Calculated properties

r²SCAN run on Al2NiRe [I4/mmm] finished: ΔEf = -0.3 eV per atom
r²SCAN run on MnNiSb2 [P-3m1] finished: density = 7.69 g cm⁻³, cohesive energy per atom = 3.45 eV per atom, Fermi-level density of states = 0.57 per eV per atom
r²SCAN run on MgAgO2 [I4/mcm] finished: computed energy band gap = 0.3 eV
r²SCAN+U run on Ni2Na3O5 [P21/m] (remark: the magnetic order is undecided) finished: maximum atomic magnetic moment μ_max = 1.01 Bohr magnetons, magnetization = 0.11 T, magnitude of the spin polarization at the Fermi level = 100 %, energy by which FM order is favored over the best competing order = -4 meV per magnetic atom
HSE run on ScSO4Cl [C2/c] finished: computed energy band gap = 5.9 eV
r²SCAN run on OsInBa2O6 [Fm-3m] finished: magnetization = 0.00 T, energy by which FM order is favored over the best competing order = -33 meV per magnetic atom
r²SCAN run on orthorhombic triiron boride [Pnma] finished: ΔEf = -0.2 eV per atom
r²SCAN+rVV10 run on TeSeO4 [P21] finished: density = 5.17 g cm⁻³, energy above the convex hull of competing phases = 18 meV atom⁻¹, cohesive energy per atom = 3.70 eV per atom; vs lab value: TeSeO4 (Cc): density 4.927 g/cm³ (X-ray diffraction)
r²SCAN+rVV10 run on Cu2La2Sb3As [I4mm] finished: computed energy band gap = 0.0 eV
HSE run on TlNi2S2 [I4/mmm] finished: computed energy band gap = 0.0 eV; vs lab value: band gap 0 eV (ThCr2Si2-type tetragonal, metallic, no gap)
GGA-PBE run on EuBaCs2I6 [R3] finished: density = 3.94 g cm⁻³, energy above the convex hull of competing phases = 11 meV atom⁻¹, cohesive energy per atom = 2.98 eV per atom
r²SCAN run on LiCuBF6 [Ama2] (remark: the magnetic order is undecided) finished: total magnetic moment per atom = 0.1 μ_B/atom
r²SCAN+rVV10 run on BiMgCs [P4/nmm] finished: density = 5.40 g cm⁻³, energy above the convex hull of competing phases = -136 meV atom⁻¹, cohesive energy per atom = 2.36 eV per atom
GGA-PBE run on InAuCe [P-62m] finished: maximum atomic magnetic moment μ_max = 0.84 Bohr magnetons, magnetization = 0.14 T, magnitude of the spin polarization at the Fermi level = 81 %, energy by which FM order is favored over the best competing order = 1 meV per magnetic atom
r²SCAN run on NiVBaAs2 [P4/nmm] finished: ΔEf = -0.8 eV per atom
r²SCAN run on TiZr2B6 [P6/mmm] finished: computed energy band gap = 0.0 eV